DFT results

AgGaO2 in R3m / DFT (PBEsol) / computed bandgap: 0.0 eV; vs experiment: AgGaO2 (R-3m): optical gap = 2.38 eV (optical onset)
Ta₃V₇Ge₆ (tantalum vanadium germanide) in P6̄2m / SevenNet-0 (machine-learned potential) / E_form: -0.4 eV per atom
Ba₃ZrTi₂O₉ (barium zirconium titanium oxide) in Cmm2, +0.8% isotropic strain within the (100) plane / rigid-ion Morse (force field) (remark: doubtful) / atomic volume: 14 Å³/atom
Sr₂BiTaO₆ (strontium bismuth tantalum oxide) in Amm2, under +4.5% shear between [001] and [100] / DFT (PBEsol) / strain energy: 0.772 meV/atom / shear stress: 0.342 GPa